Simulation summary

1. C10H4F2O2S in No. 62, at 3 GPa: r2SCAN+D3(BJ) conduction-band effective mass 2.10 m_e
2. InNi2U2 in No. 127: HSE06 computed electronic band gap 0.00 eV
3. BAl3N2As2 in No. 35: r2SCAN density of states within about 0.2 eV of the Fermi energy 0.206 states/eV per atom
4. GaTi2Si in No. 194: PBEsol ΔEf -0.34 eV atom⁻¹
5. AlIn5N4As2 in No. 156: PET-OMAD-S (machine-learned potential) frequency of the lowest Γ-point optical mode (negative values denote imaginary frequencies) 18.79 1/cm
6. Ga2Nb3 in No. 127: PET-OMAD-S (machine-learned potential) ΔEf -0.39 eV atom⁻¹
7. C10F4N4S4 in No. 14: rVV10 ΔEf -0.22 eV atom⁻¹
8. LuNa3Cl6 in No. 146: HSE06 computed electronic band gap 6.80 eV
9. Fe2Ti2Zr2As3 in No. 44: r2SCAN+rVV10 total magnetic moment per atom 0.48 μ_B/atom
10. MoBaAsO6 in No. 162: r2SCAN density of states within about 0.4 eV of the Fermi energy 0.197 states/eV per atom, spin polarisation in the vicinity of the Fermi level 97.31 %, maximum local spin moment 0.887 μB, configurational energy (P312 ordering taken as zero) 48.74 meV/atom
11. Al4PdAg3Mg2 in No. 1, uniaxial strain ∥ [100]: +2.4%: r2SCAN computed electronic band gap 0.00 eV
12. VTe3 in No. 63, at 1 GPa: r2SCAN+D3(BJ) longest V–X distance (X = first-shell neighbor) 2.900 Å, relative change in volume ΔV/V0 -2.261 %
13. Y3FeInS7 in P63: r2SCAN frequency of the lowest Γ-point optical mode (negative values denote imaginary frequencies) 61.43 1/cm
14. Al2GaNi4Y in No. 166: MACE-MPA-0 (machine-learned potential) cell volume per atom 14.7 Å^3/atom
15. CdZnNa2As2 in No. 115: r2SCAN conduction-band effective mass 0.07 m_e
16. TiMnO3 in R3c, at 10 GPa: r2SCAN cell volume per atom 10.2 Å^3/atom [experiment: TiMnO3 (R-3) at ambient pressure: volume = 10.89 Å³/atom (diffraction)]